Crystal	Symmetry	Case	Functional	Remark	Result	measured
K2PtP2	Cmcm	-	HSE06	-	calculated smallest valence-to-conduction band gap at the same k-point 1.375 eV	-
wurtzite boron arsenide	-	biaxially strained by -0.5% in the (10-10) plane	HSE06	-	calculated smallest valence-to-conduction band gap at the same k-point 2.972 eV	unstrained BAs (F-43m): smallest direct gap 4.12 eV (298 K, ellipsometry)
MgAs4O8	P-1, triclinic	-	SCAN0	-	calculated smallest valence-to-conduction band gap at the same k-point 3.803 eV	-
GaBP2	P-4m2, tetragonal	biaxially strained by +1.2% in the (110) plane	GW (G0W0@PBE)	-	calculated smallest valence-to-conduction band gap at the same k-point 1.427 eV	-
Ba3NBi	P63/mmc	on the lattice of Ba3NSb	HISS	-	calculated smallest valence-to-conduction band gap at the same k-point 1.679 eV	-
4H-silicon carbide	P6_3mc, hexagonal	at a pressure of 7.5 GPa	PBEsol	-	calculated smallest valence-to-conduction band gap at the same k-point 3.261 eV	SiC (cubic, F-43m) at ambient pressure: smallest direct gap 6.0 eV (300 K)
CdO	P63/mmc	-	HSE06	-	calculated smallest valence-to-conduction band gap at the same k-point 1.365 eV	CdO (rock salt, Fm-3m): smallest direct gap 2.3 eV
reidite-type hafnium silicate	-	biaxially strained by +2.4% in the (110) plane	HSE12s	-	calculated smallest valence-to-conduction band gap at the same k-point 6.967 eV	-
rock salt strontium oxide	-	-	r²SCAN+D4	-	calculated smallest valence-to-conduction band gap at the same k-point 3.872 eV	smallest direct gap 5.79 eV (NaCl type, single crystal, 2 K, direct gap at X point)
AlTlP2	I-42d, tetragonal	-	HSE06	-	calculated smallest valence-to-conduction band gap at the same k-point 1.727 eV	-
Y2S3 (yttrium sulfide)	C2/c, monoclinic	-	optB88-vdW	-	calculated smallest valence-to-conduction band gap at the same k-point 1.712 eV	Y2S3 (monoclinic, P21/m): band gap 2.58 eV
InGaSTe2	Cc, monoclinic	-	r²SCAN+D3(BJ)-ATM	-	calculated smallest valence-to-conduction band gap at the same k-point 1.705 eV	-
Rb4SSe	P4/mmm	-	DD-PBE0	-	calculated smallest valence-to-conduction band gap at the same k-point 3.978 eV	-
Mg2HgZn3Se6	P3m1	-	HSEsol	-	calculated smallest valence-to-conduction band gap at the same k-point 1.387 eV; directionally averaged hole effective mass (harmonic mean) 0.376 m₀	-
Sn2Si3Ge3	Pm, monoclinic	+2% uniaxial deformation along [001]	HSE06	-	calculated smallest valence-to-conduction band gap at the same k-point 0.394 eV	-
CaZnBr2	R-3m, rhombohedral	-	r²SCAN+rVV10	-	calculated smallest valence-to-conduction band gap at the same k-point 2.658 eV	-
layered hexagonal MgMoN2	-	-	TPSSh	-	calculated smallest valence-to-conduction band gap at the same k-point 2.193 eV	-
Sc2AlN3	P-3m1, trigonal	biaxially strained by -0.5% in the (0001) plane	PBEsol	-	calculated smallest valence-to-conduction band gap at the same k-point 1.774 eV	-
B4 magnesium selenide	-	-	LDA	-	calculated smallest valence-to-conduction band gap at the same k-point 2.409 eV	MgSe (zinc blende, F-43m): band gap 4.05 eV (300 K)
NaLiSe2	P-6m2	-	HSE06	doubtful	calculated smallest valence-to-conduction band gap at the same k-point 1.277 eV	-
PbCdSTe	P3m1, trigonal	-	vdW-DF3-opt2	-	calculated smallest valence-to-conduction band gap at the same k-point 0.971 eV	-
K3ClBr2	P-3m1, trigonal	at a pressure of 1 GPa	DD-RSH-CAM	-	calculated smallest valence-to-conduction band gap at the same k-point 8.071 eV	-
Cd2OS	Cm, monoclinic	-	evGW0@r²SCAN	-	calculated smallest valence-to-conduction band gap at the same k-point 1.093 eV	-
RbTlTe	R3m, rhombohedral	-	PBE0	-	calculated smallest valence-to-conduction band gap at the same k-point 2.973 eV	-
In2AlGaTe4	P1	-	WC	doubtful: the gap is so narrow that the bands may be crossed or inverted	calculated smallest valence-to-conduction band gap at the same k-point 0.239 eV	-
CsKRb2Te2	P-3m1	-	HSE06	-	calculated smallest valence-to-conduction band gap at the same k-point 2.433 eV	-
scheelite-type SrMoO4	I41/a	+3% biaxial strain in the (100) plane	HSE06	-	calculated smallest valence-to-conduction band gap at the same k-point 5.190 eV	-
InS	Pnnm	+1.6% biaxial strain in the (001) plane	HSE06	doubtful: the result may owe much to the strain of another method's geometry	calculated smallest valence-to-conduction band gap at the same k-point 2.471 eV	unstrained InS (orthorhombic, Pnnm): smallest direct gap 2.58 eV (single crystal, 10 K, optical absorption)
HgZnSeS	Cc, monoclinic	+1.2% uniaxial deformation along [010]	r2SCAN	-	calculated smallest valence-to-conduction band gap at the same k-point 0.627 eV	-
SiO2 (silica)	I-42d, tetragonal	+1% uniaxial deformation along [110]	HISS	-	calculated smallest valence-to-conduction band gap at the same k-point 8.487 eV	unstrained SiO2 (P42/mnm): optical gap 8.75 eV (single crystal, 290 K, optical absorption threshold)
Ga5P4Sb	Imm2, orthorhombic	-	PBEsol	-	calculated smallest valence-to-conduction band gap at the same k-point 0.684 eV	-
MgZn4S3Te2	Imm2, orthorhombic	-1% uniaxial deformation along [100]	rev-vdW-DF2	-	calculated smallest valence-to-conduction band gap at the same k-point 0.934 eV	-